Computed values

We ran sX-LDA on Hg4SeSPo2 (space group I-4) and found that its calculated electronic band gap is 0.00 eV.

When GeSi3 (space group P-4m2) is calculated with GW (G0W0@PBE), the calculated electronic band gap is 0.80 eV.

We ran OFR2 on CrRh (space group P4/mmm) and found that its calculated electronic band gap is 0.00 eV.

We ran HSE on ordered ZnS0.25Te0.75 (space group Amm2) and found that its calculated electronic band gap is 1.42 eV.

We ran GW (G0W0@HSE06) on silicon monophosphide (SiP) (space group R-3m) (at a pressure of 1.5 GPa) and found that its calculated electronic band gap is 0.86 eV. In experiments on SiP (Cmc21) at ambient pressure, the band gap is 1.71 eV.

We ran AM05 on TiGe (space group P21/m) and found that its calculated electronic band gap is 0.00 eV.

When Cs2KAt3 (space group P-3m1) is calculated with HSE, the calculated electronic band gap is 3.95 eV.

We ran TASK on Mg3CaO4 (space group Pmmm) and found that its calculated electronic band gap is 6.67 eV.